r2SCAN gives Sn₂Cd₂Sb₃P in C2 (remark: doubtful: the gap is so narrow that the bands may be crossed or inverted) a theoretical lowest direct bandgap of 0.078 eV.
TM predicts that zinc germanium dinitride in R3̄m has an average volume per atom of 13.2 Å^3/atom. Experiment gives ZnGeN2 (Pna21) a volume of 11.40 Å³/atom (diffraction).
SCAN+rVV10 gives Zr3O in R-3c a theoretical band gap of 0.00 eV.
HSE06 predicts that Pd₃Pt₂Co in R32 has an electronic density of states near the Fermi level (within about 0.2 eV) of 0.646 states/eV per atom, a spin polarisation in the vicinity of the Fermi level of -69.97 % and a largest single-site spin moment (m_max) of 2.529 μ_B.
PBEsol predicts that Al₆Ga₂Mn in P6̄2m (ε_[0001] = -1%, uniaxial) has an electronic density of states near the Fermi level (within about 0.2 eV) of 0.319 states/eV per atom, a strain energy of 0.579 meV/atom and a stress along the uniaxial loading direction (positive for tension) of -1.112 GPa.
SevenNet-l3i5 (machine-learned potential) gives CuAg₈ in P3̄m1 a C44 of 20.56 GPa, a Poisson's ratio ν_H in the Hill approximation of 0.387, an isotropic aggregate V_P of 3.614 km s⁻¹, a shear sound speed (polycrystalline) of 1.553 km s⁻¹ and an elastic-constant Debye temperature T_D of 201.5 K.
vdW-DF2 gives Cu3AsSeS3 in Ama2 (remark: doubtful: it includes the strain energy of another functional's geometry) a relative energy E_rel (reference: Cm ordering) of 2.554 meV/atom.
HSE06+D3 gives carbon diselenide in Pa3̄ (pressurized to 0.5 GPa) a crystal density of 3.028 g/cm3, an average distance from each atom to its closest neighbor of 1.686 Å and a smallest separation between any carbon atom and another atom of 1.686 Å.
MS1 gives Nb₂Ti₂CN in P3m1 an electronic density of states near the Fermi level (within about 0.2 eV) of 0.648 states/eV per atom.
LAK predicts that trinickel tetrasulfide in Fd3̄m (pressurized to 4 GPa) has a theoretical band gap of 0.00 eV.
r2SCAN gives CdPb₃Te₄ in R3̄m (biaxial ε_∥ = +1.2%, (0001) plane) an average volume per atom of 33.4 Å^3/atom.
r2SCAN predicts that CuNb₇ in I4/mmm has a crystal density of 8.544 g/cm3, an average distance from each atom to its closest neighbor of 2.807 Å, a lattice constant a of 4.594 Å, a c-axis lattice parameter of 13.15 Å and a mean Nb-site bond distance (CN = 8) of 2.826 Å.
r2SCAN gives AgHg5Cu in I4mm an average volume per atom of 20.8 Å^3/atom.
MACE-MPA-0 (machine-learned potential) predicts that IrMn₂ in C2/m (pressurized to 9 GPa) has an average volume per atom of 11.8 Å^3/atom.
r2SCAN predicts that Mn₂C in Pnnm (parallel spins) (remark: doubtful) has a magnetization M of 1.77 Bohr magnetons per atom.
r2SCAN gives Ti₄Mg₂CN in P3̄m1 (ε_[0001] = -1%, uniaxial) an electronic density of states near the Fermi level (within about 0.2 eV) of 0.599 states/eV per atom, a strain energy of 1.050 meV/atom and a stress along the uniaxial loading direction (positive for tension) of -2.099 GPa.